First-principles data

| crystal | symmetry | system | measured | method | polycrystalline P-wave velocity [km/s] | transverse acoustic velocity v_T in polycrystalline form [km/s] | Debye temperature Θ_D from the average sound velocity [K] |
|---|---|---|---|---|---|---|---|
| Cs2RuCl6 | Fm-3m | - | - | PET-OMat-S (machine-learned potential) | 2.321 | 1.326 | 137.4 |
| La2TiFeO6 | Fm-3m | - | - | PET-OMat-S (machine-learned potential) | 6.167 | 3.363 | 487.5 |
| YPdIn | F-43m | - | - | PET-MAD-S 1.6 (machine-learned potential) | 3.760 | 1.573 | 182.3 |
| Pt | Fm-3m | - | longitudinal speed of sound = 3.96 km/s (298 K), transverse speed of sound = 1.67 km/s (298 K), Debye temperature = 225 K | MACE-MPA-0 (machine-learned potential) | 3.913 | 1.544 | 207.9 |
| Li2InBi | Fm-3m | at 2 GPa | - | LDA | 3.185 | 1.702 | 209.6 |
| KNaGeF6 | F-43m | - | - | PET-MAD-S 1.6+D3(BJ) (machine-learned potential) | 4.790 | 2.691 | 365.5 |
| Ag | Fm-3m | - | longitudinal speed of sound = 3.65 km/s (polycrystal, 295 K), transverse speed of sound = 1.6 km/s (0.99 fine), Debye temperature = 215 K (fcc, 298 K) | PET-OMat-S (machine-learned potential) | 3.409 | 1.476 | 189.9 |
| BaCaZr2O6 | Fm-3m | - | - | rigid-ion Morse (force field) | 7.793 | 4.410 | 599.9 |